We ran PW91 on Sn5Ge7 [P3, #143] (sheared by +3.6% between the [0001] and [11-20] axes) and found that its electronic density of states near the Fermi level (within about 0.4 eV) is 0.107 states/eV per atom.

When Sn2SbTaO6 [Amm2, #38] is calculated with r2SCAN+rVV10, the directional harmonic mean hole mass ⟨1/mh*⟩⁻¹ is 0.608 m0.

When BiSbSe2Te [R3m, #160] is calculated with PET-OMAD-S+D3(BJ) (machine-learned potential), the minimum optical phonon frequency ω_min at the Γ point (imaginary modes negative) is 53.46 cm^-1.

When ScLaBiRuO6 [R3, #146] is calculated with DFT-PBEsol, the mean atomic volume is 12.6 Å3/atom.

When Al2YSc3O9 [P3m1, #156] is calculated with DFT-PBEsol, the ΔHf is -3.19 eV per atom.

When FePtCo6 [Cmcm] is calculated with PET-OMat-S (machine-learned potential), the bulk elastic modulus is 164 GPa.

We ran PW91 on GaAl2Sb2As [Imm2, #44] (+1.5% (001) biaxial strain) and found that its mean atomic volume is 28.3 Å3/atom.

When NbW2Ge3Si3 [I4mm, #107] (-2% (100) biaxial strain) is calculated with DFT-r2SCAN, the c-axis lattice parameter is 23.86 Å, the mass density is 9.882 g/cm3, the mean NN distance is 2.619 Å, the shortest W–neighbor distance in the first coordination shell is 2.609 Å, the largest W–ligand distance in the first coordination shell is 2.693 Å and the strain perpendicular to the (100) plane is 1.575 %.

When beta-SnSe [Cmcm] is calculated with rev-vdW-DF2 (remark: doubtful: the gap is so narrow that the bands may be inverted), the me* is 0.20 m0.

When Pd4Cu5Sn3 [P3m1] (on the lattice of Ni4Cu5Sn3) is calculated with DFT-r2SCAN, the electronic density of states near the Fermi level (within about 0.4 eV) is 0.290 states/eV per atom.

When GeSi2N4 [P21/m, #11] is calculated with HSE06@PBE, the calculated band-gap energy is 5.32 eV.

We ran DFT (LDA) on L12 FePt3 [Pm-3m, #221] (remark: not the ground state; without LO-TO splitting) and found that its top zone-centre optical mode is 201 cm^-1.

When Co [Fm-3m, #225] is calculated with DFT (LDA) (remark: doubtful), the bulk elastic modulus is 285 GPa. When it is measured, the bulk modulus is 182 GPa (300 K).

We ran PET-OMat-S (machine-learned potential) on MgFePd [Imma, #74] (remark: without LO-TO splitting) and found that its top zone-centre optical mode is 303 cm^-1.

When cubic AlF3 is calculated with DFT-PBEsol, the minimum optical phonon frequency ω_min at the Γ point (imaginary modes negative) is 216.6 cm^-1, the mean clamped-ion dielectric constant is 1.915, the orientationally averaged refractive index in the long-wavelength limit is 1.384 and the ne − no is 0.000. Experimentally, AlF3 (triclinic) has a refractive index of 1.38 (at 589 nm).

We ran DFT-PBEsol on NaAuF4 [I4/mcm, #140] (+2% (110) biaxial strain) (remark: doubtful) and found that its me* is 2.65 m0.

When CaMgOS [R3m] (at 7.5 GPa) is calculated with HSE06@PBE, the calculated minimum direct band gap is 3.485 eV.

When TiPtS2Se2 [P-3m1, #164] (+1% (0001) biaxial strain) is calculated with rev-vdW-DF2, the lattice parameter a is 3.620 Å, the c-axis lattice parameter is 10.84 Å, the mass density is 6.277 g/cm3, the mean NN distance is 2.493 Å, the shortest S–neighbor distance in the first coordination shell is 2.480 Å and the largest S–ligand distance in the first coordination shell is 2.480 Å.

When rock-salt InN [Fm-3m] is calculated with GFN1-xTB (tight binding), the bulk elastic modulus is 122 GPa. When it is measured, the bulk modulus is 170 GPa.

We ran PBE+U on Cd2CoBiO6 [Cmc21] and found that its net magnetic moment μ is 0.40 Bohr magnetons per atom.

When Li4Zn4AsP3 [P-43m, #215] is calculated with DFT-r2SCAN, the ΔHf is -0.65 eV per atom.

We ran DFT-PBEsol on PtNiSi2 [Pmc21, #26] (sheared by +4.5% between the [100] and [010] axes) and found that its electronic density of states near the Fermi level (within about 0.2 eV) is 0.246 states/eV per atom, its total energy per atom referenced to zero strain is 9.104 meV per atom and its shear stress is 4.833 GPa.

We ran PET-MAD-S 1.6 (machine-learned potential) on Hf5ZrN6 [P2/m] (+2.25% shear strain between [010] and [001]) and found that its total energy per atom referenced to zero strain is 3.318 meV per atom and its shear stress is 4.014 GPa.

We ran PET-OMat-S (machine-learned potential) on α-AlPO4 (-4.5% strain applied along the [11-20] axis) and found that its mean atomic volume is 13.2 Å3/atom. In the lab, unstrained AlPO4 (P3121) shows a volume of 12.86 Å³/atom (diffraction).